{"formula": "TaNb2WO8", "sg": "Cmm2", "xc": "DFT (r2SCAN)", "energy of formation [eV per atom]": -2.58}
{"formula": "Ag4FCl3", "sg": "P4/mmm", "xc": "DFT-PBEsol", "energy of formation [eV per atom]": -0.53}
{"formula": "Pb3Ga8", "sg": "Immm", "xc": "rev-vdW-DF2", "remark": "doubtful: it includes the strain energy of another functional's geometry", "energy of formation [eV per atom]": 0.05}
{"formula": "Cd4Pb2S3Se3", "sg": "P3m1", "xc": "PBE+D3(BJ)", "remark": "doubtful: it includes the strain energy of another functional's geometry", "energy of formation [eV per atom]": -0.51}
{"formula": "Sr2ZrRuO6", "sg": "C2/m", "xc": "WC", "remark": "doubtful: it includes the strain energy of another functional's geometry", "energy of formation [eV per atom]": -2.84}
{"formula": "Ni4GeSi3", "sg": "Pm", "xc": "DFT-PBEsol", "remark": "doubtful: it includes the strain energy of another functional's geometry", "energy of formation [eV per atom]": -0.52}
{"formula": "Li2V6O13", "sg": "C2/m", "xc": "PBE+U", "energy of formation [eV per atom]": -2.43}
{"formula": "Cd4S3Te", "sg": "Cm", "xc": "DFT-PBEsol", "energy of formation [eV per atom]": -0.54}
{"formula": "Zn4Sn2SiGeO12", "sg": "R3", "xc": "DFT-PBE", "energy of formation [eV per atom]": -1.60}
{"formula": "HfTaNbZrO8", "sg": "Cmm2", "xc": "BLYP", "remark": "doubtful: it includes the strain energy of another functional's geometry", "energy of formation [eV per atom]": -3.19}
{"formula": "SrTi2GeO6", "sg": "P4/mmm", "xc": "DFT (r2SCAN)", "energy of formation [eV per atom]": -2.78}
{"formula": "VPtS2Se2", "sg": "C2/m", "xc": "optB88-vdW", "remark": "doubtful: it includes the strain energy of another functional's geometry", "energy of formation [eV per atom]": -0.59}
{"formula": "InGa3Al2N6", "sg": "Cm", "xc": "DFT-PBE", "energy of formation [eV per atom]": -0.62}
{"formula": "Ti2HfCN2", "sg": "Imm2", "xc": "PET-OMAD-S (machine-learned potential)", "energy of formation [eV per atom]": -1.65}
{"formula": "YSc2In2N5", "sg": "Amm2", "xc": "SCAN", "remark": "doubtful: it includes the strain energy of another functional's geometry", "energy of formation [eV per atom]": -1.20}
{"formula": "HfSiO4", "sg": "Fmmm", "xc": "MS2", "remark": "doubtful: it includes the strain energy of another functional's geometry", "energy of formation [eV per atom]": -3.10, "expt.": "HfSiO4 (I41/amd): formation enthalpy = -2050 kJ/mol, or -3.542 eV/atom (powder, 298 K, drop solution calorimetry)"}